First-principles data

DFT (PBE) predicts that magnesium zinc cadmium oxide (Mg8ZnCdO10) (space group R-3m, no. 166) has a length of lattice vector a of 3.043 Å, a lattice parameter c of 75.10 Å, a density of 4.401 g/cm3 and a mean nearest-neighbour (NN) spacing of 2.142 Å.

DFT (PBEsol) predicts that zirconium niobium nitride (ZrNb2N3) (space group P-3m1, no. 164) (remark: doubtful: it includes the strain energy of another functional's geometry) has a heat of formation of -1.64 eV atom⁻¹.

DFT (PBE) predicts that β-silver orthovanadate (at 4 GPa) has a volume of 15.0 Å3/atom. In experiments on Ag3VO4 (C2/c) at ambient pressure, the volume is 14.55 Å³/atom (153 K, diffraction).

optB88-vdW predicts that BaTeF6 (space group Fdd2, no. 43) (+1% uniaxial strain along [010]) has a theoretical minimum vertical band gap of 5.296 eV.